compound & space group & case & method & remark & result & observed \\
\hline
Mg$_{2}$Hg$_{3}$Zn$_{2}$Se$_{7}$ & R3m, no. 160 & - & SevenNet-0 (machine-learned potential) & - & bulk modulus 45 GPa & - \\
CH$_{3}$N$_{3}$O$_{2}$Se & P-1, no. 2 & biaxial ε$_{∥}$ = +0.8%, (010) plane & optB88-vdW & - & calculated smallest direct gap 3.738 eV & - \\
Hf$_{2}$Co & I4/mcm, no. 140 & - & DFT-r2SCAN & - & volume 17.7 Å³/atom & - \\
Mo$_{4}$Ge$_{3}$Sn & Amm2, no. 38 & at 1 GPa & OFR2 & - & density of states within about 0.2 eV of the Fermi level 0.776 states/eV per atom & - \\
Sr2OsBiO6 & R-3 & on the lattice of Ba2OsBiO6 & PBEsol+SOC & - & net magnetic moment 0.26 μB/atom & - \\
CdGePSb & C2 & - & MACE-MPA-0+D3(BJ) (machine-learned potential) & - & volume 26.3 Å³/atom & - \\
PdCu$_{2}$Li$_{2}$ & R-3m, no. 166 & - & DFT-PBEsol & without LO-TO splitting & highest zone-center phonon frequency 457 cm-1 & - \\
HfZrSe2Te2 & P-3m1 & +1% biaxial strain in the (0001) plane, other dimensions held & HSE06+D3(BJ) & - & calculated smallest direct gap 1.007 eV & - \\
SnS2 & Fd-3m & - & DFT-PBEsol & - & hole mass (harmonic mean over directions) 0.798 m_e & - \\
IrCuAl$_{2}$ & Cmme, no. 67 & - & r2SCAN+SOC & - & density of states within about 0.2 eV of the Fermi level 0.076 states/eV per atom & - \\
Fe$_{7}$Co$_{5}$PtNi & P4mm, no. 99 & at 10 GPa & DFT-r2SCAN & - & volume 11.2 Å³/atom & - \\
Fe$_{3}$Ru$_{2}$Pt$_{4}$Ni$_{3}$ & P2/m, no. 10 & - & DFT-r2SCAN & not the ground state; doubtful: it includes the strain energy of another functional's geometry & formation energy -0.12 eV/atom & - \\
RuSn$_{2}$ & P4/mmm, no. 123 & - & DFT-r2SCAN & - & calculated band gap 0.00 eV & - \\
CrWN$_{2}$ & Cm, no. 8 & - & DFT-PBEsol & - & net magnetic moment 0.00 μB/atom & - \\
Sn$_{2}$PtS$_{3}$Se$_{3}$ & P3m1, no. 156 & at 1.5 GPa & rev-vdW-DF2 & - & volume 21.8 Å³/atom & - \\
RuS$_{2}$ (ruthenium(IV) sulfide) & P4$_{2}$/mnm, no. 136 & - & DFT-r2SCAN & - & volume 17.3 Å³/atom & RuS2 (Pa-3): volume = 14.72 Å³/atom (diffraction) \\
YRh2B2C & I4/mmm & - & DFT-r2SCAN & - & volume 12.2 Å³/atom & - \\
Sc2GaSb & Cmcm & -3.6% uniaxial strain along [001], other dimensions held & SOGGA & - & density of states within about 0.2 eV of the Fermi level 0.525 states/eV per atom & - \\
CuHfF$_{6}$ & R-3, no. 148 & - & PBEsol+DMFT & - & largest lasting moment of a d shell in the paramagnet 0.961 μB; largest instantaneous moment of a d shell 0.982 μB & - \\
Tl$_{2}$MnSnTe$_{4}$ & I-42m, no. 121 & - & GAM & - & volume 38.2 Å³/atom & volume = 31.72 Å³/atom (175 K, diffraction) \\
HgGa$_{4}$As$_{4}$S & R3m, no. 160 & biaxial ε$_{∥}$ = +1.2%, (10-10) plane & DFT-HSE06 & - & volume 23.8 Å³/atom & - \\
MnHg3Se4 & P-43m & spins alternating (110) planes & WC & - & net magnetic moment 0.00 μB/atom & - \\
Na$_{2}$CdSnSSe$_{3}$ & Cm, no. 8 & - & DFT-r2SCAN & - & shear modulus (Hill average) 6.83 GPa; Young's modulus (Hill average) 19.15 GPa; Poisson's ratio (Hill average) 0.401; longitudinal speed of sound in a polycrystal 3.280 km/s; transverse speed of sound in a polycrystal 1.334 km/s & - \\
PtCo$_{3}$Ni & R3m, no. 160 & uniaxially strained by +1.5% along [010], zero transverse strain & DFT-HSE06 & doubtful: the cell isn't fully relaxed & calculated band gap 0.00 eV & - \\
triclinic CuWO4 & P-1 & at 1.5 GPa & DFT-r2SCAN & - & density of states within about 0.4 eV of the Fermi level 0.373 states/eV per atom & - \\
SrZrP2O8 & P-3m1 & - & DFT-PBEsol & - & mean electron effective mass 0.74 m_e & - \\
Sc$_{2}$Hf$_{3}$Fe & P6$_{3}$/mmc, no. 194 & - & DFT-HSE06 & - & volume 21.2 Å³/atom & - \\
Ba$_{6}$SiGeO$_{2}$ & P4/mmm, no. 123 & - & SevenNet-l3i5 (machine-learned potential) & - & elastic constant C44 14.65 GPa; Poisson's ratio (Hill average) 0.319; longitudinal speed of sound in a polycrystal 3.496 km/s; transverse speed of sound in a polycrystal 1.802 km/s; elastic Debye temperature 188.5 K & - \\
Ga2Se2Te & I41md & +1% biaxial strain in the (100) plane, other dimensions held & MS-PBEl & - & calculated smallest direct gap 1.915 eV & - \\
ScRh$_{4}$In$_{3}$ & Pmmm, no. 47 & - & SCAN & - & density of states within about 0.2 eV of the Fermi level 0.285 states/eV per atom & - \\
Tb$_{2}$O$_{2}$Te (terbium oxide telluride) & I4/mmm, no. 139 & - & DFT-r2SCAN & - & formation energy -3.25 eV/atom & - \\
C$_{20}$H$_{10}$N$_{2}$ & P-1, no. 2 & at 3 GPa & r2SCAN+D3(BJ) & - & lowest optical phonon at the zone centre (negative if imaginary) 58.73 cm⁻¹ & - \\